First-principles data

- rhombohedral Hg2Mg3Se5 in R3m, #160: r²SCAN mass density 5.234 g/cc, average nearest-neighbor distance 2.602 Å, a-axis length 4.277 Å, c 52.21 Å, average distance from the Mg site to its 4 nearest neighbors 2.588 Å
- monoclinic Cu2Al9 in P21/c, #14, [010]–[100] shear strain: +2.25%: GGA-PBEsol average DOS within approximately ±0.4 eV of the Fermi level 0.345 states/eV per atom, shear stress component 0.704 GPa
- tetragonal Al3B2Sb5 in I-4m2, #119, ε_biax = -4.5% in the (001) plane: HSE06 (remark: doubtful: two programs disagree under PBEsol) strain energy per atom 41.86 meV per atom
- orthorhombic Ga2TeSe in Ima2, #46, +3% (001) biaxial strain, out-of-plane dimension fixed: evGW0@r²SCAN computed E_gap 0.9 eV [experiment: GaTe0.5Se0.5 (alloy, monoclinic, C2/m): band gap = 1.8 eV (nanostructure, photoluminescence)]
- hexagonal SiW2AlC2 in P63/mmc, #194: SevenNet-l3i5 (machine-learned potential) (remark: without LO-TO splitting) maximum zone-center phonon frequency (no LO-TO splitting) 728 cm^-1
- TaAg in Pm-3m: r²SCAN ΔHf 0.7 eV/atom
- monoclinic Ba2SnTe3 in C2/c, #15, under 1.5 GPa: r²SCAN (remark: doubtful) average electron effective mass 0.27 m₀
- Mg2ZrVN4 in P2/m: r²SCAN mass density 4.976 g/cc, average nearest-neighbor distance 2.128 Å, a-axis length 5.304 Å, unit-cell parameter b 3.069 Å, c 5.354 Å, lattice angle β of the conventional cell 109.1 deg
- rhombohedral Ca2CrRh3 in R-3m, #166: N12 (remark: doubtful: it includes the strain energy of another functional's geometry) ΔHf -0.2 eV/atom
- MgHgGe2P4 in I-4, +2.4% uniaxial strain along [001]: PBEsol+D3 average electron effective mass 0.11 m₀
- monoclinic Mg3Y4Co2 in P2/m, #10, under uniaxial strain of -0.75% in the [100] direction: LDA computed E_gap 0.0 eV
- monoclinic La2Nb2C3 in C2/m, #12: PET-OMat-S (machine-learned potential) frequency of the lowest Γ-point optical mode (negative values denote imaginary frequencies) 93.85 cm^-1